At the LDA level, SnZrS2Se2 (space group #156) shows a computed smallest direct gap of 1.130 eV.
At the HSE06@PBE level, the hafnium tin oxide HfSnO4 (space group #88) (at 12 GPa) shows a computed smallest direct gap of 5.285 eV.
At the HSE06@PBE level, W2SSe3 (space group #156) shows a computed smallest direct gap of 1.873 eV.
As measured, unstrained GaCuSe2 (chalcopyrite, I-42d) has a band gap of 1.68 eV (300 K). According to LDA, chalcopyrite GaCuSe2 (ε_biax = +0.8% in the (001) plane) (remark: doubtful: the gap is so narrow that the bands may be crossed or inverted) has a computed smallest direct gap of 0.045 eV.
According to LDA, the scandium gallium nitride Sc2GaN3 (space group #164) has a computed smallest direct gap of 1.928 eV.
Measurements on unstrained WMoSe4 (alloy, P63/mmc) find a smallest direct gap of 1.6 eV (80 K, reflectance). According to GFN1-xTB (tight binding), the tungsten molybdenum selenide WMoSe4 (space group #187) (ε_biax = -1.2% in the (0001) plane) (remark: doubtful: it relaxed to a cell whose proportions differ from the given one's by over 8%) has a computed smallest direct gap of 1.409 eV.
Experimentally, unstrained PbCsClBr2 (alloy, Pnma) has a band gap of 2.59 eV. At the LDA level, PbCsClBr2 (space group #123) (under uniaxial strain of -1.5% in the [100] direction) shows a computed smallest direct gap of 1.047 eV.
At the HSE06@PBE level, an atomically thin sheet of Sn2HfS5Se (+0.75% in-plane biaxial strain) shows a computed smallest direct gap of 2.059 eV.
At the GFN1-xTB (tight binding) level, SnSi7C8 (space group P3m1) shows a computed smallest direct gap of 2.740 eV.
According to PBE+D3(BJ), AlPO4 tridymite (space group #186) (ε_biax = +2.4% in the (0001) plane) has a computed smallest direct gap of 5.133 eV.
At the HSE06@PBE level, Ge2Ga2O5 (space group P-3m1) (at 0.5 GPa) shows a computed smallest direct gap of 1.860 eV.
At the HSE06@PBE level, SnGeSi10 (space group #8) (ε_biax = -1% in the (100) plane) shows a computed smallest direct gap of 1.405 eV.
According to PBE0@PBE, GaB3N2As2 (space group Pmm2) (at 6 GPa) has a computed smallest direct gap of 2.318 eV.
According to HSEsol, Cu4BN2Cl (space group #123) has a computed smallest direct gap of 0.402 eV.
At the HSE06@PBE level, Ge4SSe3 (space group #6) (under uniaxial strain of -0.5% in the [001] direction) shows a computed smallest direct gap of 1.458 eV.
According to HSE06@PBE, the tin bromide SnBr4 (space group #14) (+0.75% shear, axes [010] and [001]) has a computed smallest direct gap of 3.686 eV.